DFT results

According to r2SCAN+U, SnMnSr3O7 [I4mm, no. 107] has a volume of 13.2 Å³ per atom. According to PBE, MgGd6Sb2 [P-62m, no. 189] has a density of 7.41 g/cm³, an energy above competing phases of 47 meV/atom, a cohesive energy of 3.77 eV/atom and a states at Fermi level of 0.78 per eV per atom. At the r2SCAN level, Be4MgO5 [P2_1, no. 4] shows a density of 3.05 g/cm³ and a cohesive energy of 6.03 eV/atom. At the HSE06 level, thorium nitride fluoride (ThNF) [P6_3mc, no. 186] shows a calculated band gap of 3.32 eV. When ThNF (R-3m) is measured, the band gap is 3.0 eV (approximate experimental value). According to r2SCAN, Ti8HfC [R3m, no. 160] has a formation energy of -0.17 eV per atom. At the r2SCAN level, ordered Zr0.5Ti0.5O2 [Pnc2, no. 30] shows a net magnetic moment of 0.00 μB per atom. At the HSE06 level, BaNiS2 [P4/nmm] shows a calculated least direct gap of 0.82 eV. At the PBE level, MgZr2Cu3 [P-3m1] shows a formation energy of -0.15 eV per atom. At the HSE06 level, MgIn2Se4 [R-3m] shows a calculated band gap of 1.29 eV. At the r2SCAN level, Gd7Pt6Bi7 [R3] shows a largest atomic moment of 7.06 μB, a magnetisation of 0.15 T, a size of the spin polarisation at Fermi level of 15 % and a lead of parallel spins over the best other order of -7 meV per magnetic atom. According to r2SCAN, Ir4GdB5 [P-4, no. 81] has a volume of 12.6 Å³ per atom. According to r2SCAN, ZrScN2 [R-3m, no. 166] has a net magnetic moment of 0.00 μB per atom.